Q: What does LDA give for La2Ge2Se (R-3m) (at 8 GPa)?
A: The density of states within about 0.2 eV of the Fermi energy is 0.330 states/eV per atom.

Task: estimate the r2SCAN result for HfTi2InC (P4/mmm).
Answer: formation energy -0.63 eV/atom

When unstrained MgGeO3 (C2/c) is measured, the volume is 10.88 Å³/atom (293 K, diffraction).
Task: estimate the PBEsol result for CaIrO3-type MgGeO<sub>3</sub> (-0.5% biaxial strain parallel to (100)).
Answer: mean atomic volume 9.1 Å³/atom

Task: estimate the r²SCAN+D3(BJ) result for tetragonal Bi<sub>2</sub>VSbO<sub>8</sub> (I-4).
Answer: mean clamped-ion dielectric constant 5.919, n<sub>avg</sub> (long-wavelength limit, mean over directions) 2.433 and birefringence n<sub>∥</sub> − n<sub>⊥</sub> relative to the optic axis -0.098

Q: What does r2SCAN give for monoclinic MgSnF<sub>6</sub> (C2/m)?
A: The formation energy is -3.17 eV/atom.

Q: What does PBEsol give for orthorhombic In<sub>2</sub>AlAs<sub>3</sub> (Cmc2<sub>1</sub>)?
A: The calculated E<sub>g</sub>^dir is 0.389 eV.

Q: What does PBEsol give for orthorhombic WMoRhCu (Pmmm) (constrained to the WMoRhPt lattice)?
A: The bulk resistivity at room temperature is 43.0 micro-ohm cm.

Q: What does HSE06 give for tetragonal V<sub>4</sub>GaGe (P4/mmm) (-2% biaxial strain parallel to (001))?
A: The calculated band gap is 0.00 eV.

Task: estimate the MACE-MPA-0+D3(BJ) (machine-learned potential) result for 1T-PtS2 (P-3m1).
Answer: minimum optical phonon frequency ω<sub>min</sub> at the Γ point (imaginary modes negative) 276.8 cm-1

Q: What does HSE06 give for cubic AgSn<sub>2</sub> (Fm-3m)?
A: The mean atomic volume is 25.6 Å³/atom.

Q: What does HSE06 give for rhombohedral IrAuCu<sub>2</sub> (R3m) (remark: without LO-TO splitting)?
A: The top zone-centre optical mode is 234 cm-1.

Task: estimate the PBEsol result for monoclinic CaMgLuWO<sub>6</sub> (Cm) (constrained to the CaMgScWO<sub>6</sub> lattice).
Answer: density of states within about 0.2 eV of the Fermi energy 0.487 states/eV per atom